DFT results

NiAs-type SnCu (P63/mmc) was studied in r²SCAN, where its formation energy per atom equals 0.01 eV/atom. Within PBE+D3(BJ), HfZrP2Cl2 (Pm) is found to have a formation energy per atom of -1.15 eV/atom. Within GGA-PBE, WTeMo2O12 (Cm) (remark: doubtful: it includes the strain energy of another functional's geometry) is found to have a formation energy per atom of -1.53 eV/atom. Within r²SCAN, Ga2TeSe (R3m) (remark: doubtful: it includes the strain energy of another functional's geometry) is found to have a formation energy per atom of -0.54 eV/atom. Within MACE-MPA-0+D3(BJ) (machine-learned potential), a 2D slab of Bi5SbSeTe8 (Cm) (1-layer slab) is found to have a formation energy per atom of -0.16 eV/atom. As2Se3 (C2/m) was studied in revPBE+D3(BJ) (remark: doubtful: it includes the strain energy of another functional's geometry), where its formation energy per atom equals -0.12 eV/atom. In the lab, As2Se3 (rhomb) shows a formation enthalpy of -102.5 kJ/mol (298 K). Sn2SeS3 (R-3m) was studied in PET-OMAD-S (machine-learned potential), where its formation energy per atom equals -0.41 eV/atom. Within MACE-MPA-0+D3(BJ) (machine-learned potential), HfZrO4 (Cmmm) is found to have a formation energy per atom of -3.64 eV/atom. Within vdW-DF-C09, Al5In3P3As2Sb3 (Pm) (remark: doubtful: it includes the strain energy of another functional's geometry) is found to have a formation energy per atom of -0.24 eV/atom. Within PBE+D3(BJ), InGaAl2N4 (Cm) (remark: doubtful: it includes the strain energy of another functional's geometry) is found to have a formation energy per atom of -0.82 eV/atom. Within GGA-PBEsol, Sn3MoO8 (Immm) is found to have a formation energy per atom of -1.76 eV/atom. Within GGA-PBE, HfWN2 (P-6) is found to have a formation energy per atom of -1.02 eV/atom. RbKH2 (R-3m) was studied in GGA-PBE, where its formation energy per atom equals -0.18 eV/atom. LaY5Nb2O14 (C2/m) was studied in SevenNet-0 (machine-learned potential), where its formation energy per atom equals -3.32 eV/atom. C49 TiSi2 (Cmcm) was studied in GGA-PBEsol, where its formation energy per atom equals -0.67 eV/atom. Measurements on TiSi2 (Fddd) find a formation enthalpy of -171 kJ/mol (solute-solvent drop calorimetry). Within MACE-MPA-0 (machine-learned potential), Al2Ni (P-3m1) is found to have a formation energy per atom of -0.31 eV/atom. PdNiSi2 (Pmn21) was studied in GGA-PBE, where its formation energy per atom equals -0.46 eV/atom. Ti7CrCN3 (C2) was studied in MACE-MPA-0 (machine-learned potential), where its formation energy per atom equals -1.02 eV/atom. Si3GeSn2 (Imm2) was studied in revPBE (remark: doubtful: it includes the strain energy of another functional's geometry), where its formation energy per atom equals 0.14 eV/atom. rutile GeO2 (P42/mnm) was studied in MACE-MPA-0 (machine-learned potential), where its formation energy per atom equals -1.78 eV/atom. Experimentally, it has a formation enthalpy of -138.7 kcal/mol (tetragonal, 298 K). Within PET-OMat-S (machine-learned potential), Al3InN4 (C2/m) is found to have a formation energy per atom of -0.75 eV/atom. orthorhombic Ag2SO4 (Fddd) was studied in MACE-MPA-0 (machine-learned potential), where its formation energy per atom equals -1.02 eV/atom. Experimentally, it has a formation enthalpy of -715 kJ/mol, or -1.06 eV/atom (orthorhombic, 298 K). Within WC, Al2SbAs (Pmc21) (remark: doubtful: it includes the strain energy of another functional's geometry) is found to have a formation energy per atom of -0.27 eV/atom. Within r²SCAN, CsYHgS3 (Cmcm) is found to have a formation energy per atom of -1.52 eV/atom.